ordered Ta0.5Nb0.5HfGe2 (space group Pmmm) by PET-MAD-S 1.6 (machine-learned potential) → volume per atom 17.6 Å^3/atom
Cd4HgTe5 (space group Imm2) by DFT (PBEsol) → calculated bandgap 0.32 eV; vs lab value: Cd4HgTe5 (alloy, F-43m): band gap 1.05 eV (300 K, optical transmission)
Ba3C (barium carbide) (space group P63/mcm), (0001) biaxial strain, ε = +1% by PET-OMat-S (machine-learned potential) → volume per atom 48.5 Å^3/atom
Zn2SeTe (space group R3m), at 3 GPa by rSCAN → calculated minimum direct band gap 1.167 eV; vs lab value: ZnSe0.5Te0.5 (alloy, F-43m) at ambient pressure: band gap 2.3 eV
ScIn3O6 (scandium indium oxide) (space group R3), (0001) biaxial strain, ε = +0.8% by DFT (PBEsol) (remark: doubtful) → hole effective mass mh* harmonically averaged over directions 2.085 m_0
ordered CuGa0.5Al0.5Se2 (space group I-4), uniaxial strain ε = +3% along [100] by DFT (PBEsol) → unit-cell edge length c 10.93 Å, volumetric mass density 5.189 g/cm^3, average nearest-neighbour interatomic distance 2.405 Å, minimum first-shell distance around Cu 2.396 Å, maximum distance from Cu to its first-shell neighbors 2.400 Å, average Poisson strain -1.111 %
ordered LiTa0.5Nb0.5O3 (space group Fm-3m) by MACE-MPA-0 (machine-learned potential) (remark: without LO-TO splitting) → highest phonon wavenumber at q = 0 (without LO–TO splitting) 957 1/cm
HfGeO4 (space group Cmmm) by r2SCAN meta-GGA → min. optical phonon freq. at Γ (imag. as negative) 140.9 1/cm